Benchmark for IrGa2 (Cmcm)

Volume
- calculated, r2SCAN+rVV10: 15.16 Å³/atom
- calculated, PBE: 15.78 Å³/atom
- calculated, r2SCAN: 15.3 Å³/atom
- expt.: 15.32 Å³/atom (diffraction)